First-principles data

compound	symmetry	case	theory	result	experiment
rock-salt LaAs	Fm-3m	+1% uniaxial strain along [111], other dimensions held	DFT-PBEsol	ΔE vs. the undeformed cell 0.928 meV/atom; σ_uniaxial (tensile > 0) 1.087 GPa	-
rhombohedral Ga2TeSe	R3m	(0001) biaxial strain, ε = -2.25%	PBEsol+D3	ΔE vs. the undeformed cell 8.620 meV/atom; average in-plane stress (σxx + σyy)/2 (tensile > 0) -2.357 GPa	-
14H-SiC	-	(10-10) biaxial strain, ε = +0.75%	PET-OMat-S (machine-learned potential)	volume 10.6 Å³ per atom	unstrained SiC (P3m1): volume 10.35 Å³/atom (diffraction)
C49 TiSi2	Cmcm	-0.75% uniaxial strain along [010]	DFT-PBEsol	N(E) within ~0.2 eV of EF 0.262 states/eV per atom; ΔE vs. the undeformed cell 0.535 meV/atom; σ_uniaxial (tensile > 0) -1.453 GPa	-